## RuPdZnGa (F-43m, #216)
PBEsol+SOC results
theoretical bandgap: 0.00 eV

## wurtzite CdSe (P63mc), +3.38% shear strain between [1-100] and [0001]
r2SCAN results
theoretical bandgap: 1.06 eV
measured: unstrained CdSe (P63mc): band gap 1.7 eV (300 K)

## ZrAuGe2 (P4/nmm, #129)
LDA (VWN) results
theoretical bandgap: 0.00 eV

## SrCaPt2Ga4 (Amm2, #38)
PBEsol results
theoretical bandgap: 0.00 eV

## BaCa2Si6 (R-3)
HSE06 results
theoretical bandgap: 0.00 eV

## GaAl3N4 (Pm)
r2SCANh results
theoretical bandgap: 4.89 eV
measured: Al0.75Ga0.25N (alloy, wurtzite, P63mc): band gap 5.25 eV (film, 300 K, deep-UV photoluminescence)

## ZrV2GaN (Cmcm, #63)
PBEsol results
theoretical bandgap: 0.00 eV

## Ga2B4N3P3 (C222, #21)
HSE06 results
theoretical bandgap: 1.11 eV

## La2Mn2O3Te2 (I4/mmm, #139), (100) plane strained biaxially by -2.4%
PBEsol results
theoretical bandgap: 0.00 eV

## YInSb2S8 (C2/m)
r2SCANh results
theoretical bandgap: 1.08 eV

## Hf2IrNi3 (R-3m, #166)
HISS results
theoretical bandgap: 0.00 eV

## MgCd3S2Se2 (Fmm2, #42)
HSE06 results
theoretical bandgap: 2.22 eV

## Mg3BN3 (P63/mmc)
revM06 results
theoretical bandgap: 4.28 eV

## MgCaRh2Ge2 (P4mm, #99)
MS1 results
theoretical bandgap: 0.00 eV

## CdMg2S2Se (R3m, #160), at 4 GPa
GW (G₀W₀@r2SCAN) results
theoretical bandgap: 3.16 eV

## SnGeSi6 (Pm, #6)
HISS results
theoretical bandgap: 0.60 eV

## In2Al2As3Sb (R3m), +1% uniaxial strain along [1-100]
HSE06 results
theoretical bandgap: 0.17 eV

## SrCoO6Br (P312)
HSE06 results
theoretical bandgap: 3.40 eV

## wurtzite magnesium selenide, +2.4% biaxial strain parallel to (10-10), zero out-of-plane strain
GW (G₀W₀@r2SCAN) results
theoretical bandgap: 4.27 eV
measured: unstrained MgSe (zinc blende, F-43m): band gap 4.05 eV (300 K)

## B3N2P (Imm2), -1% biaxial strain in the (100) plane
HSE06 results
theoretical bandgap: 1.73 eV

## MgZn2O3 (Imm2, #44)
DD-r2SCANH results
theoretical bandgap: 4.14 eV
measured: MgZn2O3 (alloy, P63mc): band gap 3.99 eV (film, optical transmission)

## tellurium dioxide (TeO2) (C2, #5), at 4.5 GPa
HSE06 results
theoretical bandgap: 4.16 eV
measured: TeO2 (amorphous) at ambient pressure: optical gap 3.37 eV

## NaZn2GaO4 (I-42m, #121)
HSE06 results
theoretical bandgap: 3.35 eV

## Mg2Zn3STe4 (R3m, #160)
mBJ results
theoretical bandgap: 1.92 eV

## CsAlSi (P-6m2, #187)
WC results
remark: doubtful: the gap is so narrow that the bands may be crossed or inverted
theoretical bandgap: 0.14 eV

## Al3NP2 (P63mc)
HSE06 results
theoretical bandgap: 0.92 eV

## Hg2Ge2P3As (C2, #5)
HSE06 results
theoretical bandgap: 0.56 eV

## K2SrCd2S4 (C2/m)
PBEsol results
theoretical bandgap: 1.58 eV

## Na2InGaH4 (Amm2), +2.4% uniaxial strain along [001]
HSE06 results
theoretical bandgap: 1.33 eV

## Ba3Br5Cl (Amm2, #38)
r2SCAN+D3(BJ)-ATM results
theoretical bandgap: 4.36 eV

## Mo2W5 (R-3m, #166), same cell size and shape as Ta2W5
HSE06 results
theoretical bandgap: 0.00 eV

## TaPd2Ni (P4/mmm)
LDA results
theoretical bandgap: 0.00 eV